Simulation summary

* SnSi5C6 (P3m1), -0.8% biaxial strain in the (0001) plane: TPSS harmonic mean of the directional hole effective masses 0.592 m0
* ZrSnS4 (P3m1): rSCAN (remark: doubtful: it includes the strain energy of another functional's geometry) formation enthalpy -1.14 eV atom⁻¹
* Re2MoO9 (Cmmm): CHGNet 0.3.0 (machine-learned potential) lowest zone-center optical phonon frequency (negative if imaginary) -49.65 cm⁻¹
* cubic caesium germanium bromide (Pm-3m): r²SCAN me* 0.12 m0
* titanium mononitride: MS2 electronic density of states near the Fermi level (within about 0.2 eV) 0.407 states/eV per atom, average band velocity magnitude at EF 7.354 10⁵ m/s, polycrystalline shear modulus in the Voigt-Reuss-Hill approximation 203.7 GPa, Hill-averaged Young's modulus 500.7 GPa, single-crystal elastic constant C11 665.8 GPa, single-crystal elastic constant C12 129.5 GPa; vs lab value: shear modulus 173 GPa (Brillouin scattering), Young's modulus 340 GPa, C11 631 GPa (cubic), C12 165 GPa (cubic)
* Ca2WTeO8 (I-4), under biaxial strain of -3% in the (100) plane: r²SCAN (remark: doubtful) harmonic mean of the directional hole effective masses 3.651 m0
* Ge4SSeTe2, sheet: GLLB-SC calculated bandgap 0.94 eV
* GeS (Cmcm): rVV10 mean atomic volume 21.5 Å³/atom; vs lab value: GeS (Pnma): volume 20.48 Å³/atom (diffraction)